Ta3MnLu12O28 (space group No. 5)
functional: r²SCAN
formation energy: -3.5 eV/atom

pyrite-type osmium diselenide
functional: r²SCAN
formation energy: -0.3 eV/atom
observed: formation enthalpy = -120.1 kJ/mol (298.15 K)

Sb3AsTe6 (space group No. 160)
functional: r²SCAN
formation energy: -0.1 eV/atom

Pd2Mg3Sc3 (space group No. 123)
functional: r²SCAN
formation energy: -0.5 eV/atom

cubic magnesium germanide
functional: r2SCAN+rVV10
formation energy: -0.4 eV/atom
observed: formation enthalpy = -115 kJ/mol (CaF2 type (C1), 298 K)

Ni2TiGe (space group Fm-3m)
functional: r²SCAN
formation energy: -0.5 eV/atom

HfNb2Mo (space group Immm)
functional: r²SCAN
formation energy: -0.1 eV/atom

VRh2Te2 (space group No. 55)
functional: r2SCAN+rVV10
formation energy: -0.4 eV/atom

ZnN2H4Te (space group P1)
functional: r2SCAN+rVV10
formation energy: -0.2 eV/atom

LaCa5GeSbN2 (space group No. 47)
functional: r²SCAN
formation energy: -1.2 eV/atom

In7AuHg16Ag8Se32 (space group No. 1)
functional: r2SCAN+rVV10
formation energy: -0.3 eV/atom

BiLiSi2O6 (space group No. 15)
functional: r²SCAN
formation energy: -2.5 eV/atom

Mo3GdBaKO12 (space group No. 5)
functional: r²SCAN
formation energy: -2.7 eV/atom

CoY2Si2 (space group No. 12)
functional: r²SCAN
formation energy: -0.8 eV/atom

3R-niobium diselenide (space group No. 160)
functional: r2SCAN+rVV10
formation energy: -1.0 eV/atom

Nb14Li9S28 (space group No. 2)
functional: r²SCAN
formation energy: -1.5 eV/atom

Ni7AsP2 (space group No. 139)
functional: r²SCAN
formation energy: -0.4 eV/atom

Ir2ZrSi2 (space group No. 129)
functional: r²SCAN
formation energy: -1.0 eV/atom

orthorhombic CaTiO3 (space group Pnma)
functional: PBE0
formation energy: -3.3 eV/atom
observed: formation enthalpy = -1661 kJ/mol (298 K, Kubaschewski's thermochemical tables)

orthorhombic aluminum tungstate
functional: r²SCAN
formation energy: -2.6 eV/atom

Ca4Zr4Ge7O28C (space group No. 1)
functional: r²SCAN
formation energy: -2.6 eV/atom

Ra3Sn2O7 (space group I4/mmm)
functional: r²SCAN
formation energy: -2.4 eV/atom

Cd3PdRb (space group No. 166)
functional: r2SCAN+rVV10
formation energy: -0.2 eV/atom

LaZnTl (space group P63/mmc)
functional: r²SCAN
formation energy: -0.5 eV/atom